When tetragonal ordered Mn₃Si₀.₅Sn₀.₅C (P4/mmm, No. 123) (+1.2% equibiaxial strain in (001)) is calculated with DFT-PBEsol, the average DOS within approximately ±0.2 eV of the Fermi level is 0.713 states/eV per atom, the spin polarization ratio near the Fermi energy is -36.87 %, the maximum local spin moment is 1.021 Bohr magnetons and the avg. in-plane stress (+ = tension) is 6.374 GPa.

When tetragonal RuNiCuAl (P4mm, No. 99) is calculated with DFT (r2SCAN), the average DOS within approximately ±0.2 eV of the Fermi level is 0.936 states/eV per atom and the mean carrier speed at the Fermi energy is 2.723 10⁵ m/s.

When orthorhombic PtSi (Pnma) is calculated with PW91, the average DOS within approximately ±0.2 eV of the Fermi level is 0.234 states/eV per atom.

When cubic LiNiAl₂ (Fm3̄m, No. 225) is calculated with DFT (r2SCAN), the average DOS within approximately ±0.2 eV of the Fermi level is 0.241 states/eV per atom and the mean carrier speed at the Fermi energy is 9.644 10⁵ m/s.

We ran DFT-PBE on monoclinic CoPdSi₂ (P2₁, No. 4) (-1.6% equibiaxial strain in (001)) and found that its average DOS within approximately ±0.2 eV of the Fermi level is 0.432 states/eV per atom, its ΔE vs. the undeformed cell is 3.850 meV atom⁻¹ and its avg. in-plane stress (+ = tension) is -2.949 GPa.

We ran DFT-PBE on SrTi2HfO6 (R32) (at 6 GPa) and found that its average DOS within approximately ±0.2 eV of the Fermi level is 0.418 states/eV per atom, its spin polarization ratio near the Fermi energy is 41.27 % and its maximum local spin moment is 0.401 Bohr magnetons.

We ran DFT (LDA) on rhombohedral InGaNAs (R3m, No. 160) and found that its average DOS within approximately ±0.2 eV of the Fermi level is 0.116 states/eV per atom.

We ran DFT-PBE on tetragonal RhCuAl₄ (I422, No. 97) (remark: doubtful: the k-mesh, or the interpolation on it, may be too coarse) and found that its average DOS within approximately ±0.2 eV of the Fermi level is 0.374 states/eV per atom.

When cubic WNb (Pm3̄m, No. 221) is calculated with DFT (r2SCAN), the average DOS within approximately ±0.2 eV of the Fermi level is 0.596 states/eV per atom and the mean carrier speed at the Fermi energy is 8.031 10⁵ m/s.

When trigonal Ge₇C (P3m1, No. 156) (+0.8% equibiaxial strain in (0001)) is calculated with GFN1-xTB (tight binding), the average DOS within approximately ±0.2 eV of the Fermi level is 0.161 states/eV per atom, the ΔE vs. the undeformed cell is 1.554 meV atom⁻¹ and the avg. in-plane stress (+ = tension) is 1.347 GPa.

When tetragonal Zr₄HfC₂N₃ (I4/mmm, No. 139) is calculated with DFT-PBEsol, the average DOS within approximately ±0.2 eV of the Fermi level is 0.259 states/eV per atom.

We ran DFT (LDA) on Zr3CN (R-3) (-3% biaxial strain in the (0001) plane) and found that its average DOS within approximately ±0.2 eV of the Fermi level is 0.667 states/eV per atom.

We ran DFT-PBEsol on cubic Co₃Mn (Pm3̄m, No. 221) (+1% (001) biaxial strain, out-of-plane dimension fixed) (remark: doubtful) and found that its average DOS within approximately ±0.2 eV of the Fermi level is 1.979 states/eV per atom, its mean carrier speed at the Fermi energy is 2.115 10⁵ m/s, its ΔE vs. the undeformed cell is 3.928 meV atom⁻¹ and its avg. in-plane stress (+ = tension) is 6.447 GPa.

When monoclinic LaVTe₄ (P2/m, No. 10) is calculated with PBE+D3(BJ), the average DOS within approximately ±0.2 eV of the Fermi level is 0.769 states/eV per atom, the spin polarization ratio near the Fermi energy is 52.37 % and the maximum local spin moment is 1.495 Bohr magnetons.

We ran DFT-PBE on monoclinic CrPtS₄ (P2/m, No. 10) (uniaxial strain ∥ [001]: +0.75%) and found that its average DOS within approximately ±0.2 eV of the Fermi level is 0.422 states/eV per atom, its spin polarization ratio near the Fermi energy is 31.37 % and its maximum local spin moment is 2.934 Bohr magnetons.

We ran DFT-PBE on Mo (+2.4% strain along the [111] axis, no transverse cell relaxation) and found that its average DOS within approximately ±0.2 eV of the Fermi level is 0.638 states/eV per atom, its mean carrier speed at the Fermi energy is 7.713 10⁵ m/s, its ΔE vs. the undeformed cell is 11.07 meV atom⁻¹ and its uniaxial stress (tension positive) is 8.670 GPa.

When a sheet of TiS2 is calculated with DFT (LDA), the average DOS within approximately ±0.2 eV of the Fermi level is 0.186 states/eV per atom.

We ran DFT-PBE on NiCoCu2In2 (P-6m2) and found that its average DOS within approximately ±0.2 eV of the Fermi level is 0.707 states/eV per atom, its spin polarization ratio near the Fermi energy is -26.33 % and its maximum local spin moment is 0.654 Bohr magnetons.

When cubic ordered Hf₀.₇₅Ti₀.₂₅N (Pm3̄m, No. 221) (-1% equibiaxial strain in (111)) is calculated with DFT (r2SCAN), the average DOS within approximately ±0.2 eV of the Fermi level is 0.356 states/eV per atom, the ΔE vs. the undeformed cell is 3.616 meV atom⁻¹ and the avg. in-plane stress (+ = tension) is -5.188 GPa.

We ran revPBE on rock-salt NbC and found that its average DOS within approximately ±0.2 eV of the Fermi level is 0.375 states/eV per atom and its mean carrier speed at the Fermi energy is 7.963 10⁵ m/s.

When Nb3V2N5 (R-3m) (at 6 GPa) is calculated with DFT-PBE, the average DOS within approximately ±0.2 eV of the Fermi level is 0.591 states/eV per atom.

We ran DFT-PBEsol on hexagonal TiHfSi (P6₃/mmc, No. 194) (+2.4% equibiaxial strain in (0001)) (remark: doubtful) and found that its average DOS within approximately ±0.2 eV of the Fermi level is 0.394 states/eV per atom.

We ran PBE+D3(BJ) on TaO2 (R-3m) and found that its average DOS within approximately ±0.2 eV of the Fermi level is 0.711 states/eV per atom, its mean carrier speed at the Fermi energy is 3.116 10⁵ m/s, its free-carrier plasma energy averaged over all directions is 4.527 eV, its Drude plasma frequency for light polarized in the basal plane is 5.380 eV, its bare c-axis plasma frequency ω_p,c is 1.897 eV and its mean ρ_0 × λ over crystal directions is 9.594 10⁻¹⁶ Ω m².

We ran revPBE on YTe (F-43m) and found that its average DOS within approximately ±0.2 eV of the Fermi level is 0.711 states/eV per atom, its mean carrier speed at the Fermi energy is 4.430 10⁵ m/s and its energy difference ΔE with respect to the P6̄m2 phase is 365.2 meV atom⁻¹.

We ran DFT (r2SCAN) on hcp Pd (P6₃/mmc, No. 194) and found that its average DOS within approximately ±0.2 eV of the Fermi level is 2.256 states/eV per atom.

When tetragonal CsO₂ (-3.6% equibiaxial strain in (001)) is calculated with DFT (LDA), the average DOS within approximately ±0.2 eV of the Fermi level is 2.010 states/eV per atom, the mean carrier speed at the Fermi energy is 1.138 10⁵ m/s, the ΔE vs. the undeformed cell is 16.18 meV atom⁻¹ and the avg. in-plane stress (+ = tension) is -3.801 GPa.

We ran DFT-PBE on orthorhombic Ta₂TiVC₄ (Pmmm, No. 47) and found that its average DOS within approximately ±0.2 eV of the Fermi level is 0.376 states/eV per atom.

We ran DFT (LDA) on Ga4Sb3P (P-43m) (remark: doubtful) and found that its average DOS within approximately ±0.2 eV of the Fermi level is 0.031 states/eV per atom.

We ran DFT-PBEsol on Co6ZnGeC2 (P4/mmm) (+1.6% biaxial strain in the (001) plane, other dimensions held) and found that its average DOS within approximately ±0.2 eV of the Fermi level is 0.633 states/eV per atom.

When MnP-type WP (+1.5% equibiaxial strain in (001)) is calculated with AM05, the average DOS within approximately ±0.2 eV of the Fermi level is 0.427 states/eV per atom.

When orthorhombic TiNbSi₂ (Immm, No. 71) is calculated with DFT-PBE, the average DOS within approximately ±0.2 eV of the Fermi level is 0.484 states/eV per atom and the mean carrier speed at the Fermi energy is 5.265 10⁵ m/s.

We ran DFT (r2SCAN) on L10 NiFe (P4/mmm) (at 10 GPa) and found that its average DOS within approximately ±0.2 eV of the Fermi level is 0.551 states/eV per atom, its mean carrier speed at the Fermi energy is 5.675 10⁵ m/s, its spin polarization ratio near the Fermi energy is -56.73 % and its maximum local spin moment is 3.043 Bohr magnetons. As measured, NiFe (alloy, Fm-3m) at ambient pressure has an ordered moment of 2.6 μB (for Fe, neutron diffuse scattering).